Calculated properties

With r²SCAN+rVV10, we obtain for sodium ditungstate [Cmc2_1] a mean atomic volume of 12 Å³/atom. In the lab, Na2W2O7 (Cmce) shows a volume of 14.36 Å³/atom (diffraction).

With r²SCAN+rVV10, we obtain for the (114) surface of CdSnSb2 [I-42d] a surface formation energy of 0.6 J/m2.

With r²SCAN+rVV10, against HSE06's band edges, we obtain for a Cu_Sn center in K2SnSe2 [P2_1/c] an acceptor level above the VBM of 1.29 eV and an energy separation between the deepest defect level and the nearest band edge of 0.42 eV.

Calculations on ZrTaZn6 [P4/mmm] with DFT (r2SCAN) yield a G of 63 GPa and a Young's modulus of elasticity of 162 GPa.

Calculations on Mg16Hf7TcO32(10-1) surface [C2/m] with DFT (r2SCAN) yield a surface formation energy of 1.0 J/m2.

Calculations on Bi2SeS2 [R-3m] with the RPA on parting layers (on PBEsol's orbitals, with r²SCAN+D4's spacing and relaxation) yield a RPA interlayer binding energy of 17.0 meV/Å^2.

Calculations on Sr8Ca15CrSb16 [Cm] with HSEsol yield an E_form of -1.1 eV per atom.

Calculations on forsterite (magnesium orthosilicate) with DFT (PBEsol) yield a mass density of 3.21 g/cm^3 and an energy relative to the most stable decomposition products of -25 meV/atom. In experiments on it, the density is 3.22 g/cm³ (olivine).

Calculations on a neutral Va_Te center in Na6MnTe4 [P6_3mc] (tellurium-rich environment) with r²SCAN+rVV10 yield an E_f of 3.9 eV.

With DFT (PBEsol), we obtain for FeZr23N12 [Pmm2] a mass density of 6.92 g/cm^3, an energy relative to the most stable decomposition products of 81 meV/atom and a DOS at the Fermi level of 0.49 per eV per atom.

Calculations on AgTaN2 [I-42d] with hybrid DFT (HSE06) yield a calculated minimum direct band gap of 3.12 eV.

With DFT-LDA, we obtain for Y2Zr3Ge4 [Pnma] a compression modulus of 118 GPa.